Computed values

At the DFT (PBEsol) level, the (010) face of AlCu [P2_1/m] (6.8 Å slab) shows an E_vac − E_F of 4.2 eV. At the DFT (PBE) level, the (11-20) face of PbSnSSe [R3m] (6.4 Å slab) shows an electron affinity (EA) of 3.9 eV. At the DFT (PBEsol) level, the (010) face of ordered In0.5Al0.5BSb2 [Cm] (6.1 Å slab) (remark: doubtful: the gap is so narrow that the bands may be crossed or inverted) shows a theoretical E_g^dir of 0.029 eV. At the DFT (PBEsol) level, the Va_C× defect in HfNbC2 [R-3m] (28-atom supercell, referenced to the pure elements) shows a defect formation enthalpy ΔH_f of 0.7 eV. At the HSE06 hybrid DFT level, a neutral Cd vacancy in cubic RbCdF3 [Pm-3m] (40-atom cell) shows a theoretical largest gap near E_F of 4.917 eV, a theoretical E_LUMO − E_HOMO of 0.020 eV and a maximum local spin moment of 0.158 μ_B. According to HSEsol, the (001) face of clinopyroxene magnesium metagermanate [C2/c] (5.1 Å slab) (remark: doubtful: the cells may differ in a second way, such as a distortion that only some of them made, so their differences needn't come from the stated change) has a theoretical E_g^dir of 4.462 eV. Experiment gives bulk MgGeO3 (Pbca) an optical gap of 5.68 eV (polycrystal, 295 K, diffuse reflectance). At the optB88-vdW level, the Ga_P× defect (site 2 of 2) in ordered GaP0.75As0.25 [P-4m2] (32-atom supercell, referenced to the pure elements) (remark: doubtful: it includes the strain energy of another functional's geometry) shows a defect formation enthalpy ΔH_f of 2.1 eV. According to PET-OMat-S (machine-learned potential), the Va_Ge× defect (site 1 of 5) in Ge5Si7 [P3m1] (Si-rich limit, 36-atom supercell) has a defect formation enthalpy ΔH_f of 2.5 eV. At the DFT (PBE) level, the Va_Al× defect in In2AlP3 [P3m1] (24-site supercell) shows a mean radial displacement of the defect's first coordination shell (positive outward) of 0.096 angstrom and a maximum change in position of a host atom of 0.336 angstrom. According to DFT (PBE), ZnSiN2 [P3m1] has a softest optical mode frequency at q = 0 (negative if unstable) of 164.2 cm⁻¹. At the PBE+D3 level, ordered In0.5Ga0.5N [P-4m2] shows a volume per atom of 14 Å3/atom. At the DFT (PBEsol) level, Ru3Ir [Imm2] shows an a-axis lattice constant of 2.700 angstrom, a unit cell dimension b of 8.544 angstrom, a unit-cell parameter c of 4.680 angstrom, a density ρ of 15.24 g/cc, a mean nearest-neighbour distance of 2.641 angstrom and a shortest interatomic contact of 2.640 angstrom.